How well do first-principles methods describe Yb3SiO (Pnma)?

Volume: calculated: DFT-r2SCAN 20.05 Å³/atom; r2SCAN+rVV10 19.71 Å³/atom | lab: 21.21 Å³/atom (diffraction)